Calculated properties

PBE predicts that TiVO4 (Pc, monoclinic) (remark: doubtful: it includes the strain energy of another functional's geometry) has a formation energy of -2.72 eV atom⁻¹.

LDA gives Sr3Mo2O9 (R-3c, rhombohedral) (remark: doubtful) a formation energy of -2.92 eV atom⁻¹.

As measured, LaFeO3 (Pnma) has a formation enthalpy of -1374 kJ/mol, or -2.848 eV/atom (298 K). LDA gives LaFeO3 (R-3c) (spins ferromagnetic) (remark: doubtful: it includes the strain energy of another functional's geometry) a formation energy of -2.73 eV atom⁻¹.

rev-vdW-DF2 predicts that MoZrSe4 (P-6m2) has a formation energy of -0.88 eV atom⁻¹.

RPBE gives orthorhombic osmium diboride a formation energy of -0.23 eV atom⁻¹.

r2SCAN predicts that Zr2Se3Te (P3m1) (remark: doubtful: it includes the strain energy of another functional's geometry) has a formation energy of -1.29 eV atom⁻¹.

rev-vdW-DF2 predicts that RbSn2AsBr2 (P-6m2) has a formation energy of -0.87 eV atom⁻¹.

TPSS predicts that ordered In0.2Ga0.4Al0.4As (Imm2, orthorhombic) (remark: doubtful: it includes the strain energy of another functional's geometry) has a formation energy of -0.36 eV atom⁻¹.

PBE+D3(BJ) gives ZrReS3Te (P3m1) a formation energy of -0.67 eV atom⁻¹.

PET-OMAD-S (machine-learned potential) gives Pt3Cd3In2 (Pmm2, orthorhombic) a formation energy of -0.19 eV atom⁻¹.

PBEsol predicts that ordered PbZr0.5Ti0.5O3 (P4/mmm, tetragonal) has a formation energy of -2.43 eV atom⁻¹.

PBE gives Zn2AgAl (F-43m, cubic) a formation energy of 0.08 eV atom⁻¹.

PET-MAD-S 1.6 (machine-learned potential) gives HgPbBi2 (P3m1) a formation energy of 0.16 eV atom⁻¹.

LDA predicts that GePb6C (Pm, monoclinic) has a formation energy of 0.44 eV atom⁻¹.

SevenNet-0 (machine-learned potential) gives Sn2PbSi (R3m, rhombohedral) (remark: doubtful: it relaxed to a cell whose proportions differ from the given one's by over 8%) a formation energy of 0.24 eV atom⁻¹.

PET-MAD-S 1.6 (machine-learned potential) gives cubic perovskite CsCaF3 (Pm-3m) a formation energy of -3.77 eV atom⁻¹.